A Cd dopant on a Ga site (next to 1 Ga and 3 S) in Ga₂SeS (space group P-6m2, #187) (1 in 16) was studied in PBE+D3(BJ) (remark: doubtful), where its net spin magnetisation per cell equals 0.190 μB and its maximum site-projected spin moment equals 0.016 μB.
Within PBE, a neutral P vacancy in a sheet of WCu₂P₂Cl₂ (28-atom cell) (remark: doubtful) is found to have an electron affinity χ of 4.0 eV.
Measurements on FeSi (P213) find a = 4.487 Å (single crystal, powder X-ray diffraction). Within PBE, ε-iron monosilicide is found to have a lattice constant a of 4.464 Å.
Within PBE, a neutral Cu interstitial defect in 1T-hafnium diselenide (space group P-3m1, #164) (27-atom cell) (remark: doubtful) is found to have a net spin magnetisation per cell of 0.270 μB and a maximum site-projected spin moment of 0.036 μB.
Within PBE+D3(BJ), the (11-20) face of AlIn₄P₂As₃ (space group R3m, #160) (8.5 Å film) is found to have an electron affinity χ of 3.8 eV.
Within LDA, a 2D form of SnZnS₂ (space group R3m, #160) (2 layers) is found to have a calculated minimum direct energy gap of 1.500 eV.
As measured, HfN (Fm-3m) has a formation enthalpy of -88.2 kcal/mol (B1, 298 K). delta-hafnium mononitride was studied in PBEsol, where its E_form equals -2.0 eV atom⁻¹.
The (10-10) face of 2H-silicon carbide (space group P6₃mc, #186) (10.6 Å film, hydrogen-capped) was studied in PBEsol, where its ionization potential (IP) equals 5.0 eV.